Computed values

Task: estimate the HSE06 result for Fe2Sb2O7 in C2/m (remark: not the ground state).
Answer: largest spin moment on one atom 3.704 μB

Q: What does MS0 give for tetragonal VRuTaO6 in P42nm?
A: The largest spin moment on one atom is 0.995 μB.

Task: estimate the rev-vdW-DF2+U result for triclinic CuV2O6 (copper(II) metavanadate) in P-1 (uniaxial strain ∥ [001]: +1%).
Answer: largest spin moment on one atom 0.751 μB
As measured, CuV2O6 (P-1) has an ordered moment of 0.72 μB (for Cu, assuming one of two possible magnetic structures, extrapolated to 0 K, by neutron diffraction, on a powder).

Task: estimate the HSE06 result for triclinic MnSnF6 in P-1.
Answer: largest spin moment on one atom 4.479 μB

Task: estimate the r2SCAN result for monoclinic MnC2N2SeS in Cm (remark: not the ground state).
Answer: largest spin moment on one atom 4.176 μB

Q: What does r2SCAN give for Rb2V2Br3Cl3 in Pm (remark: not the ground state; doubtful: two programs disagree under PBEsol)?
A: The largest spin moment on one atom is 2.612 μB and the energy of mixing from RbVBr3 and RbVCl3 in the P63/mmc structure is -24.30 meV/atom.

Q: What does HSE06 give for tetragonal CdNiSnSe4 in I-4 (constrained to the CdZnSnSe4 lattice)?
A: The largest spin moment on one atom is 1.328 μB.

Q: What does HSE06 give for monoclinic NiC2N2Se2 in C2/m?
A: The largest spin moment on one atom is 1.530 μB.

Q: What does AK13 give for rhombohedral Na3MnH6 in R-3?
A: The largest spin moment on one atom is 2.108 μB.

Q: What does LC-ωPBE give for K2AuCoO4 in Pm?
A: The largest spin moment on one atom is 1.753 μB.

Task: estimate the sX-LDA result for rhombohedral lanthanum iron oxide (ε_biax = +2.4% in the (0001) plane).
Answer: largest spin moment on one atom 4.517 μB
When unstrained LaFeO3 (Pnma) is measured, the ordered moment is 4.6 μB (for Fe).

Task: estimate the PBE0-1/3 result for tetragonal Sr2MnWO6 in I4/m (remark: not the ground state).
Answer: largest spin moment on one atom 4.574 μB
When Sr2MnWO6 (P21/c) is measured, the ordered moment is 4.54 μB (for Mn, 2.4 K, neutron powder diffraction).

Q: What does r2SCAN+rVV10 give for tetragonal Sr2Mn2OSe2F2 in I4/mmm?
A: The largest spin moment on one atom is 4.118 μB.

Task: estimate the PBE0 result for cubic manganese hexafluorozirconate (ε_biax = -1% in the (001) plane).
Answer: largest spin moment on one atom 4.459 μB, energy relative to the unstrained cell 2.128 meV/atom and mean in-plane stress, positive in tension -2.000 GPa

Task: estimate the B1WC result for MnZnSe2 in P-4m2.
Answer: largest spin moment on one atom 4.251 μB

Q: What does SCAN+rVV10 give for monoclinic GdSiO in C2/m?
A: The largest spin moment on one atom is 6.830 μB.

Task: estimate the SCAN+rVV10 result for hexagonal NdHI2 in P63/mmc (constrained to the LaHI2 lattice).
Answer: largest spin moment on one atom 2.715 μB

Q: What does LDA give for cubic SrCe3Hg4 in Im-3m?
A: The largest spin moment on one atom is 0.879 μB.

Q: What does HSE06 give for tetragonal CsLiMnTe2 in I-4m2 (remark: not the ground state)?
A: The largest spin moment on one atom is 4.649 μB.

Task: estimate the HSE06 result for rhombohedral MnS2 (manganese disulphide) in R-3m.
Answer: largest spin moment on one atom 3.441 μB
As measured, MnS2 (pyrite, Pa-3) has an ordered moment of 5 μB (for Mn).

Q: What does r2SCAN give for TiCu7 in Fm-3m (on the lattice of TiIr7) (remark: doubtful)?
A: The largest spin moment on one atom is 1.158 μB.

Q: What does rVV10+U give for cubic Ba2HoSbO6 in Fm-3m (ε_biax = -4.5% in the (001) plane) (remark: not the ground state)?
A: The largest spin moment on one atom is 3.919 μB.

Q: What does PBEsol+SOC give for MnGe2SeTe2 in P3m1 (remark: not the ground state)?
A: The largest spin moment on one atom is 4.226 μB and the largest orbital moment on one atom, in size is 0.020 μB.

Task: estimate the DD-RSH-CAM result for trigonal HfMn2O6 in P-31m (remark: not the ground state).
Answer: largest spin moment on one atom 2.928 μB